Simulation summary

| formula | space group | case | theory | remark | result | measured |
|---|---|---|---|---|---|---|
| Ag2Br2HgI2 | C2, #5 | - | BEEF-vdW | - | theoretical largest Eg near the Fermi energy 1.288 eV; theoretical highest occupied to lowest unoccupied eigenvalue gap 1.288 eV | - |
| As7Ga3In4 | Cm, #8 | Pb-for-In substitution (site 3 of 4), substituted fraction x = 1/12 | HSE06 | - | theoretical largest Eg near the Fermi energy 0.277 eV; theoretical highest occupied to lowest unoccupied eigenvalue gap 0.000 eV | - |
| AlCuHg2S4 | I-4, #82 | In-for-Hg substitution (site 2 of 2), substituted fraction x = 1/10 | vdW-DF-cx | - | theoretical largest Eg near the Fermi energy 0.365 eV; theoretical highest occupied to lowest unoccupied eigenvalue gap 0.000 eV | - |
| Sr2ZnO3 | Immm | - | r2SCAN0 | - | theoretical largest Eg near the Fermi energy 3.397 eV; theoretical highest occupied to lowest unoccupied eigenvalue gap 3.397 eV | - |
| Cl2LiRb | Cmcm, #63 | neutral Li vacancy, 48-atom supercell | HSE06 | - | theoretical largest Eg near the Fermi energy 4.710 eV; theoretical highest occupied to lowest unoccupied eigenvalue gap 1.636 eV; total magnetic moment per cell 1 μ_B; maximum local spin moment 0.374 μ_B | - |
| Mg2TiSiN4 | Pmn21 | neutral Cu interstitial, 32-atom cell | HSE06 | - | theoretical largest Eg near the Fermi energy 3.563 eV; theoretical highest occupied to lowest unoccupied eigenvalue gap 0.000 eV | - |
| rhombohedral CuO2Sc | - | Cr-for-Sc substitution, substituted fraction x = 1/7 | revPBE0 | - | theoretical largest Eg near the Fermi energy 4.315 eV; theoretical highest occupied to lowest unoccupied eigenvalue gap 4.315 eV; total magnetic moment per cell 3 μ_B; maximum local spin moment 2.888 μ_B | undoped CuO2Sc (3-layer polytype, R-3m): optical gap = 3.88 eV (powder, UV-vis absorption spectra) |
| Ca3O8V2 | C2/m, #12 | Te-for-Ca substitution (site 2 of 2), substituted fraction x = 1/12 | HSE06 | - | theoretical largest Eg near the Fermi energy 1.912 eV; theoretical highest occupied to lowest unoccupied eigenvalue gap 1.912 eV; total magnetic moment per cell 2 μ_B | undoped Ca3O8V2 (R3c): optical gap = 3.5 eV (fundamental absorption boundary, optical absorption) |
| MnIn2GeO6 | R3 | Sb substituting for Mn, 1 in 4 | PBE0 | doubtful: the moment doesn't fit the electron count, so bands are partly filled on this k-mesh | theoretical largest Eg near the Fermi energy 2.172 eV; theoretical highest occupied to lowest unoccupied eigenvalue gap 0.000 eV; total magnetic moment per cell 15 μ_B; maximum local spin moment 4.344 μ_B | - |
| Cu2O8Ti3 | C2/m, #12 | Zr-for-Ti substitution (site 1 of 2), substituted fraction x = 1/6 | B3LYP | not the ground state | theoretical largest Eg near the Fermi energy 3.038 eV; theoretical highest occupied to lowest unoccupied eigenvalue gap 3.038 eV; total magnetic moment per cell 4 μ_B; maximum local spin moment 0.733 μ_B | - |
| AsCuKRb | P21/m, #11 | - | HSE06 | - | theoretical largest Eg near the Fermi energy 1.736 eV; theoretical highest occupied to lowest unoccupied eigenvalue gap 1.736 eV | - |
| MoSSe | - | Sb substituting for Se in a sheet, 1 in 12 | HISS | - | theoretical largest Eg near the Fermi energy 1.079 eV; theoretical highest occupied to lowest unoccupied eigenvalue gap 0.809 eV; total magnetic moment per cell 1 μ_B; maximum local spin moment 0.369 μ_B | - |
| Al6As5Sb | C222, #21 | neutral Al vacancy (next to 3 As and 1 Sb), 24-atom supercell | HSE06 | - | theoretical largest Eg near the Fermi energy 1.050 eV; theoretical highest occupied to lowest unoccupied eigenvalue gap 0.000 eV | - |
| Ga2I6Sn | R3, #146 | - | LDA | - | theoretical largest Eg near the Fermi energy 1.748 eV; theoretical highest occupied to lowest unoccupied eigenvalue gap 1.748 eV | - |
| AsGa2In4P5 | Pm, #6 | neutral Ga-on-In antisite defect (site 2 of 4), 24-atom supercell | PBEsol | - | theoretical largest Eg near the Fermi energy 0.420 eV; theoretical highest occupied to lowest unoccupied eigenvalue gap 0.420 eV | - |
| Cs2TeCl4I2 | I4/m | neutral Cl-on-I antisite, 36-atom cell | HISS | - | theoretical largest Eg near the Fermi energy 2.521 eV; theoretical highest occupied to lowest unoccupied eigenvalue gap 2.521 eV | - |